Simulation summary

We ran r2SCAN+rVV10 on Na3Ba2Th3F18 (Im-3m) and found that its calculated least direct gap is 1.65 eV. We ran HSE06 on thortveitite-type In₂Ge₂O₇ (C2/m) and found that its calculated least direct gap is 3.83 eV and its calculated band gap with spin-orbit coupling is 3.82 eV. Experiment gives In2Ge2O7 (C2/m) a band gap of 4.43 eV. We ran HSE06 on K₈Na₂In₂OS₇ (P1) and found that its calculated least direct gap is 3.43 eV and its calculated band gap with spin-orbit coupling is 3.42 eV. When Cs₆Sb₂Se₇ (P2₁) is calculated with HSE06+D3, the calculated least direct gap is 2.30 eV, the calculated band gap with spin-orbit coupling is 2.24 eV and the energy above competing phases is 16 meV/atom. We ran HSE06 on Sn3NbOF11 (P1) and found that its calculated least direct gap is 4.29 eV and its calculated band gap with spin-orbit coupling is 4.25 eV. When La₂Th₂O₇ (Fd3̄m) is calculated with HSE06, the calculated least direct gap is 3.53 eV. We ran HSE06 on Sr10V6O25 (P-6) and found that its calculated least direct gap is 3.52 eV and its calculated band gap with spin-orbit coupling is 3.52 eV. We ran HSE06 on Tl₂Ge₄O₉ (P6₃/m) and found that its calculated least direct gap is 4.14 eV and its calculated band gap with spin-orbit coupling is 3.91 eV. When β-LiGaO₂ is calculated with HSE06, the calculated least direct gap is 5.09 eV and the calculated band gap with spin-orbit coupling is 5.09 eV. As measured, it has a band gap of 5.6 eV (powder, optical band gap) and a band gap of 5.2 eV. We ran HSE06 on Ca₂LaGa₃ZrSi₂O₁₄ (C2) and found that its calculated least direct gap is 5.98 eV, its density is 4.52 g/cm³ and its energy above competing phases is 18 meV/atom. We ran HSE06 on MgZnSi₂As₄ (I4̄) and found that its calculated least direct gap is 1.79 eV. When K2GaAlTeSe3 (Cmmm) is calculated with HSE06, the calculated least direct gap is 2.84 eV, the calculated band gap with spin-orbit coupling is 2.74 eV, the density is 3.95 g/cm³ and the energy above competing phases is 45 meV/atom.